First-principles data

orthorhombic Ba2Cu3O5 (space group Cmmm)
functional: SevenNet-0 (machine-learned potential)
mean atomic volume: 15.5 Å^3/atom

monoclinic La3InSn3 (space group C2/m)
functional: PET-OMat-S (machine-learned potential)
mean atomic volume: 30.9 Å^3/atom

tetragonal Zr2FeRuCo8 (space group P-4m2)
functional: MACE-MPA-0 (machine-learned potential)
mean atomic volume: 13.0 Å^3/atom

rhombohedral Rb5CuSb2 (space group R-3m)
functional: AM05
mean atomic volume: 39.7 Å^3/atom

tetragonal Pd5Zn4Al (space group P4/mmm)
functional: r²SCAN
mean atomic volume: 14.0 Å^3/atom

W3Ni2Al3 (space group P-62m)
functional: PBEsol
mean atomic volume: 14.3 Å^3/atom

monoclinic Cr2Rh3Pt4 (space group C2/m)
functional: SevenNet-0 (machine-learned potential)
remark: not the ground state
mean atomic volume: 14.5 Å^3/atom

hexagonal Zr2TiAl3 (space group P6_3/mmc)
functional: PET-MAD-S 1.6 (machine-learned potential)
mean atomic volume: 18.4 Å^3/atom

monoclinic In2Sb2TeS5 (space group Cm)
functional: r2SCAN+D3(BJ)-ATM
mean atomic volume: 25.3 Å^3/atom

triclinic NiV2F12 (space group P-1)
functional: rVV10
mean atomic volume: 12.4 Å^3/atom

IrBiS (space group Pca21)
functional: PBEsol
mean atomic volume: 19.3 Å^3/atom

monoclinic Ba2ZnNSb (space group P2_1/m)
functional: PBEsol
mean atomic volume: 27.7 Å^3/atom

tetragonal Ru4Al (space group I4/m)
functional: SOGGA
mean atomic volume: 13.4 Å^3/atom

TaAg4 (space group I4/m)
functional: optB86b-vdW
mean atomic volume: 17.0 Å^3/atom

Rb2KP (space group Cmcm)
functional: r²SCAN
mean atomic volume: 38.4 Å^3/atom

As2O3 (space group C2)
functional: SevenNet-l3i5+D3(BJ) (machine-learned potential)
mean atomic volume: 17.4 Å^3/atom
observed: As2O3 (P21/c): volume = 15.30 Å³/atom (diffraction)